DFT results

compound; symmetry; case; experimental value; theory; remark; result
stishovite (SiO2); P42/mnm; (100) surface, 8.5 Å film; bulk SiO2 (P42/mnm): optical gap 8.75 eV (single crystal, 290 K, optical absorption threshold); HSE06@PBE; -; computed band gap 6.51 eV
AgI; Fm-3m; Zn substituting for Ag, 1 in 16; -; PET-OMat-S (machine-learned potential); -; substitution energy 0.20 eV
MgAl2; No. 164; -; -; DFT-PBEsol; -; volume 18.2 Å³ per atom
CuPt-ordered InGaSb2; -; Hg_{In}, 1 out of 7; -; DFT-PBE; -; "lattice constant a 4.528 Å; lattice constant c 22.40 Å; mean distance from the doped site to its 4 nearest neighbours 2.802 Å; change in volume per atom -0.463 %"
AlGa3P4; No. 215; -; -; PBE+D4; -; "highest zone-centre vibration of the computed cell 438.0 cm⁻¹; energy of mixing from GaP and AlP in the F-43m structure 2.751 meV/atom"
GeSiC2; No. 156; -; -; DFT-PBE; -; "computed widest gap near the Fermi level 2.320 eV; computed gap between filled and empty levels 2.320 eV"
rock-salt CaO; Fm-3m; -; smallest direct gap 6.88 eV (NaCl type, single crystal, 2 K, direct gap at X point); DFT (LDA); -; computed smallest direct gap 3.770 eV
TiSnS4; No. 164; S_{Sn}^×, 24-atom host supercell; -; PBE+D3(BJ); -; "computed widest gap near the Fermi level 0.328 eV; computed gap between filled and empty levels 0.328 eV"
B1 ZnO(001) surface; -; 8.5 Å thick film; -; DFT-PBEsol; -; "mean distance to the nearest neighbour 2.121 Å; distance between the film's outermost nuclei 6.442 Å; shortest distance between two atoms 2.107 Å"
PdNiGe2(010) surface; No. 11; 5.2 Å thick film; -; vdW-DF; doubtful: it includes the strain energy of another functional's geometry; surface energy 1.14 J/m²
GaB3N3As; No. 8; 2D slab, 1 layer thick; -; DFT (LDA); -; hole mass (harmonic mean over directions) 0.263 m_e
thortveitite (Sc2Si2O7); C2/m; -; volume 11.47 Å³/atom (diffraction); PET-OMat-S+D3(BJ) (machine-learned potential); -; volume 11.6 Å³ per atom